DFT results

Compound	Symmetry	Case	Method	Remark	Result	experiment
Fe₄Co₂PtNi₃	Amm2, no. 38	under 6 GPa pressure	r2SCAN	-	longest distance from Ni to its first shell of neighbours 2.589 Å; change in volume -3.045 %	-
W3Pt	Pm-3n	-	r2SCAN	-	density 19.67 g/cm³; mean distance to the nearest neighbour 2.581 Å; lattice constant a 5.014 Å; mean distance from the W site to its 14 nearest neighbours 2.913 Å	-
COS	R3m	+2% biaxial strain in the (10-10) plane	HSE06+D3	-	computed smallest direct gap 6.420 eV	-
yttrium ruthenate pyrochlore	-	ε_[001] = -0.5%, uniaxial	PBEsol	-	density of states within about 0.4 eV of the Fermi level 0.697 states/eV per atom; spin polarisation near the Fermi level -13.60 %; largest spin moment on one atom 0.216 μB	unstrained Y2Ru2O7 (cubic pyrochlore, Fd-3m): ordered moment = 1.36 μB (for Ru, neutron powder diffraction)
C₂₂H₁₂S₄	P1̄, no. 2	under 2 GPa pressure	RS-DDH	-	computed smallest direct gap 2.733 eV	-
BaAg₂ZnSn	Imm2, no. 44	-	PET-MAD-S 1.6 (machine-learned potential)	-	lowest optical phonon at the zone centre (negative if imaginary) 51.70 cm⁻¹	-
Hf₃Rh₂PdAl₃	P6̄2m, no. 189	-	SCAN	-	computed band gap 0.00 eV	-
ZrPd₂PtSi₄	Pm, no. 6	-	OFR2	doubtful: it includes the strain energy of another functional's geometry	formation energy -0.51 eV/atom	-
Sr4Sb2Se	I4/mmm	-	SevenNet-l3i5 (machine-learned potential)	-	formation energy -1.18 eV/atom	-
C20H20AsF6O4S12	P-1	at 2 GPa	rVV10	without LO-TO splitting	highest zone-center phonon 3104 cm-1	-
W₃MoSe₈	P6̄m2, no. 187	-	rev-vdW-DF2	-	formation energy -0.58 eV/atom	-
bromine	Cmce, no. 64	-	r²SCAN+rVV10	-	volume 30.5 Å³/atom	volume = 32.99 Å³/atom (170 K, diffraction)